Simulation summary

Task: estimate the r²SCAN result for tetragonal Cs$_{2}$CdF$_{4}$ (space group I4/mmm).
Answer: mean atomic volume 21.1 Å^3/atom

Task: estimate the GGA-PBE result for CoSO4·H2O (space group C2/c).
Answer: mean atomic volume 10.3 Å^3/atom
As measured, it has a volume of 9.82 Å³/atom (diffraction).

Q: What does rev-vdW-DF2 give for orthorhombic LiClO$_{4}$ (space group Cmcm)?
A: The mean atomic volume is 11.5 Å^3/atom.
When LiClO4 (Pnma) is measured, the volume is 11.91 Å³/atom (173 K, diffraction).

Q: What does r²SCAN give for Sr3N2Te (space group P21/m)?
A: The mean atomic volume is 25.3 Å^3/atom.

Task: estimate the r2SCAN+rVV10 result for K2NiOsO6 (space group Fm-3m).
Answer: mean atomic volume 11.8 Å^3/atom

Q: What does r²SCAN give for tetragonal RbRu$_{2}$O$_{5}$F (space group I$\bar{4}$m2)?
A: The mean atomic volume is 14.5 Å^3/atom.

Task: estimate the r²SCAN result for orthorhombic BaCoN (space group Pnma).
Answer: mean atomic volume 20.8 Å^3/atom

Q: What does r²SCAN give for tetragonal BaMnPb (space group P4/nmm)?
A: The mean atomic volume is 32.3 Å^3/atom.

Q: What does r²SCAN give for Y3InN4 (space group Pm-3m)?
A: The mean atomic volume is 14.2 Å^3/atom.

Q: What does r²SCAN give for hexagonal RbAu$_{3}$Tl$_{5}$ (space group P6/mmm)?
A: The mean atomic volume is 29.3 Å^3/atom.

Q: What does HSE give for tetragonal NaAg$_{5}$F$_{4}$ (space group I4mm)?
A: The mean atomic volume is 19.3 Å^3/atom.

Task: estimate the GGA-PBE result for tetragonal Ta$_{2}$RuB$_{2}$ (space group P4/mbm).
Answer: mean atomic volume 11.9 Å^3/atom